{"formula": "Ni3Hg2Ga", "sg": "P4/mmm", "xc": "LDA", "near-Fermi-level density of states (DOS, window half-width ≈ 0.2 eV) [states/eV per atom]": 0.570}
{"formula": "LiGaSe2", "sg": "P-6m2", "xc": "LDA", "near-Fermi-level density of states (DOS, window half-width ≈ 0.2 eV) [states/eV per atom]": 0.476}
{"formula": "ordered Si0.5Ge0.25Sn0.25", "sg": "R3m", "case": "ε_[11-20] = -0.5%, uniaxial", "xc": "GGA-PBEsol", "near-Fermi-level density of states (DOS, window half-width ≈ 0.2 eV) [states/eV per atom]": 0.065, "E(ε) − E(0) [meV per atom]": 0.209, "uniaxial stress (tension positive) [GPa]": -0.492}
{"formula": "In2AlAs2Bi", "sg": "P3m1", "case": "at 3 GPa", "xc": "GGA-PBEsol", "near-Fermi-level density of states (DOS, window half-width ≈ 0.2 eV) [states/eV per atom]": 0.142}
{"formula": "Sr2RuSnO6", "sg": "C2/m", "xc": "GGA-PBEsol", "near-Fermi-level density of states (DOS, window half-width ≈ 0.2 eV) [states/eV per atom]": 0.487, "degree of spin polarisation around EF [%]": -99.33, "maximum local spin moment [μ_B]": 1.330}
{"formula": "AgInTe2", "sg": "R3m", "case": "(11-20) plane strained biaxially by -2.4%", "xc": "GGA-PBEsol", "near-Fermi-level density of states (DOS, window half-width ≈ 0.2 eV) [states/eV per atom]": 0.453, "Fermi velocity averaged over the Fermi surface [10⁵ m/s]": 6.300, "E(ε) − E(0) [meV per atom]": 4.995, "average in-plane stress (tensile positive) [GPa]": -1.416}
{"formula": "hexagonal VB2", "xc": "optB88-vdW", "near-Fermi-level density of states (DOS, window half-width ≈ 0.2 eV) [states/eV per atom]": 0.424, "Fermi velocity averaged over the Fermi surface [10⁵ m/s]": 4.705}
{"formula": "PtNiSi4", "sg": "R-3m", "case": "at 2 GPa", "xc": "GGA-PBEsol", "near-Fermi-level density of states (DOS, window half-width ≈ 0.2 eV) [states/eV per atom]": 0.321}
{"formula": "RuAl", "sg": "P213", "case": "on the lattice of RuSi", "xc": "LDA", "near-Fermi-level density of states (DOS, window half-width ≈ 0.2 eV) [states/eV per atom]": 0.678, "GH [GPa]": 98.89, "isotropic Young's modulus in the Voigt–Reuss–Hill (VRH) scheme [GPa]": 264.7, "elastic stiffness constant C11 [GPa]": 380.5, "elastic stiffness constant C12 [GPa]": 218.7, "elastic stiffness constant C44 [GPa]": 113.1, "observed": "unstrained RuAl (Pm-3m): shear modulus 106 GPa (polycrystal, experimental column of Table 8), Young's modulus 267 GPa"}
{"formula": "YRe2SiC", "sg": "Cmcm", "case": "shear strain of +3.6% between the [010] and [001] directions", "xc": "GGA-PBE", "near-Fermi-level density of states (DOS, window half-width ≈ 0.2 eV) [states/eV per atom]": 0.408}
{"formula": "Y2SbTe2S", "sg": "P-3m1", "xc": "revPBE", "near-Fermi-level density of states (DOS, window half-width ≈ 0.2 eV) [states/eV per atom]": 0.544}
{"formula": "PdNi3Si4", "sg": "Pm", "xc": "GGA-PBE", "near-Fermi-level density of states (DOS, window half-width ≈ 0.2 eV) [states/eV per atom]": 0.316}
{"formula": "ZnSiP2", "sg": "R3m", "xc": "PBEsol+D3(BJ)", "near-Fermi-level density of states (DOS, window half-width ≈ 0.2 eV) [states/eV per atom]": 0.145}
{"formula": "AgNiAl2", "sg": "P-6m2", "xc": "r²SCAN", "remark": "doubtful", "near-Fermi-level density of states (DOS, window half-width ≈ 0.2 eV) [states/eV per atom]": 0.341}
{"formula": "TiSSe", "case": "sheet, biaxial in-plane strain ε = -1.2%", "xc": "GGA-PBEsol", "near-Fermi-level density of states (DOS, window half-width ≈ 0.2 eV) [states/eV per atom]": 0.266}
{"formula": "Pb2TiTaO6", "sg": "P4/mmm", "case": "ε_[100] = -0.5%, uniaxial", "xc": "GGA-PBE", "near-Fermi-level density of states (DOS, window half-width ≈ 0.2 eV) [states/eV per atom]": 0.302, "degree of spin polarisation around EF [%]": 29.02, "E(ε) − E(0) [meV per atom]": 0.269, "uniaxial stress (tension positive) [GPa]": -1.292}